Simulation summary

β-HCrO2 [Pmn21] / DFT-r2SCAN (remark: not the ground state) / D_calc: 4.505 g/cc / mean nearest-neighbour (NN) spacing: 1.379 angstrom / a-axis lattice constant: 2.980 angstrom / b: 4.322 angstrom / lattice parameter c: 4.865 angstrom / shortest interatomic distance involving Cr: 1.967 angstrom; vs lab value: a = 2.955, b = 4.292, c = 4.858 Å (diffraction, on the paper's own axes); HCrO2 (bracewellite, Pnma): density 4.47 g/cm³ (single crystal)
orthorhombic Al4Cu [Ccce] / DFT-PBEsol / D_calc: 3.441 g/cc / mean nearest-neighbour (NN) spacing: 2.446 angstrom / a-axis lattice constant: 5.506 angstrom / b: 10.86 angstrom / lattice parameter c: 5.536 angstrom / mean Al-site bond distance (CN = 9): 2.772 angstrom